First-principles data

crystal	space group	case	functional	remark	result	measured
ScAgW₂O₈	I-4m2	at 7.5 gigapascals	HSE06 hybrid DFT	-	calculated lowest direct band-gap energy E_dir 2.718 eV	-
B2 CoFe	Pm-3m	(111) in-plane biaxial strain of -3%	DFT-LDA	without LO-TO splitting	highest Γ-point phonon frequency 284 cm^-1	-
BeCd₂ZnS₄	R3m	+2.4% uniaxial deformation along [11-20], cell otherwise fixed	DD-RSH-CAM	-	calculated lowest direct band-gap energy E_dir 3.090 eV	-
NbVC	I-42d	-	GGA-PBEsol	-	N(E) within ~0.4 eV of EF 0.669 states/eV per atom	-
ordered MgGeAs₀.₅P₁.₅	C2	-	DFT-LDA	-	average volume per atom 23 Å3/atom	-
BiInS₃	Cmc2₁	-	PBEsol+D3(BJ)	-	average volume per atom 25 Å3/atom	-
LaPd₂In	R-3m	-	PET-OMAD-S (machine-learned potential)	-	B0 72 GPa	-
V₂MoO₈	Cmm2	(001) in-plane biaxial strain of +1%	r2SCAN meta-GGA	doubtful: two programs disagree under PBEsol	calculated band-gap energy 1.2 eV	-
Ge3TaC	Pm-3m	-	r²SCAN+SOC	-	average volume per atom 15 Å3/atom	-
VGeAs	I4mm	-	HSE06 hybrid DFT	without LO-TO splitting	highest Γ-point phonon frequency 273 cm^-1	-
Ca2CdO3	P-3m1	-	GGA-PBEsol	-	calculated band-gap energy 2.4 eV	-
RhAu₂Zn₄	I4/mmm	-	sX-LDA	-	calculated band-gap energy 0.0 eV	-
Zr₂Sb₂S	I4/mmm	-	WC	-	N(E) within ~0.2 eV of EF 0.293 states/eV per atom	-
CaTaNbO₆	Cm	-	GGA-PBEsol	-	me* 1.42 m_e	-
ordered BaCaSi₀.₅Ge₀.₅Se₄	Pm	-	MACE-MPA-0 (machine-learned potential)	without LO-TO splitting	highest Γ-point phonon frequency 431 cm^-1	-
MoVS2Se2	P3m1	at 2 GPa	r²SCAN+D3(BJ)	-	unit-cell parameter a 3.219 angstrom; lattice parameter c 12.17 angstrom; ρ 5.610 g/cm³; average nearest-neighbor distance ⟨dNN⟩ 2.411 angstrom; shortest center-to-vertex distance in the Se coordination polyhedron 2.474 angstrom; maximum distance from Se to its first-shell neighbors 2.513 angstrom	-
zinc telluride	P6₃mc	at 4 gigapascals	r2SCAN meta-GGA	-	average volume per atom 27 Å3/atom	ZnTe (F-43m) at ambient pressure: volume = 28.22 Å³/atom (diffraction)
InGaSb2	P3m1	-	r2SCAN meta-GGA	without LO-TO splitting	highest Γ-point phonon frequency 212 cm^-1	-
Ba2TlNbO6	Fm-3m	-	r2SCAN meta-GGA	without LO-TO splitting	highest Γ-point phonon frequency 787 cm^-1	-
BaMoPO₆	P312	-	HSE06 hybrid DFT	not the ground state	average volume per atom 14 Å3/atom	-
PdAuIn₂	P-3m1	(0001) in-plane biaxial strain of -3%	PET-OMat-S (machine-learned potential)	-	average volume per atom 22 Å3/atom	-
Ca₂Au₃Ga	Pmm2	-	GGA-PBEsol	-	formation enthalpy -0.7 eV atom⁻¹	-
Nb₉Fe₂Ru	C2/m	(001) in-plane biaxial strain of +1%	LDA (VWN)	-	N(E) within ~0.4 eV of EF 0.848 states/eV per atom	-
Li₃ClI₂	Imm2	-	AFQMC	-	cohesive energy 3.154 eV atom⁻¹	-
ordered SrSe₀.₂₅Te₀.₇₅	Cmmm	-	r2SCAN meta-GGA	-	calculated band-gap energy 2.2 eV	-
RuNi₂Cu	P-6m2	(11-20) in-plane biaxial strain of +1%	GGA-PBEsol	-	average volume per atom 12 Å3/atom	-
V6PtGa	Pm-3	-	r2SCAN meta-GGA	-	formation enthalpy -0.4 eV atom⁻¹	-
WNb	P2₁/m	lattice fixed to that of TaNb	r2SCAN meta-GGA	-	N(E) within ~0.2 eV of EF 0.813 states/eV per atom; average vF 5.274 10⁵ m/s; unscreened plasma energy averaged over polarisation directions 7.011 eV; ⟨ρλ⟩ (orientational average) 7.401 10⁻¹⁶ Ω m²	-
tin(II) oxide	Pmn2₁	strained +3.6% in shear between [100] and [001]	rVV10	-	lowest zone-center optical phonon frequency (negative if imaginary) 93.67 cm^-1	-
Sr5CaGeO8	Immm	-	HSE06 hybrid DFT	-	calculated band-gap energy 3.3 eV	-
RbLiGa2S4	I-4	+2% biaxial strain in the (100) plane	PET-OMAD-S (machine-learned potential)	-	lowest zone-center optical phonon frequency (negative if imaginary) 50.20 cm^-1	-
wurtzite BeO	P63mc	+2% uniaxial strain along [1-100], other dimensions held	CHGNet 0.3.0 (machine-learned potential)	-	energy difference ΔE with respect to the unstrained lattice 1.767 meV/atom; uniaxial stress (tension positive) 4.378 GPa	-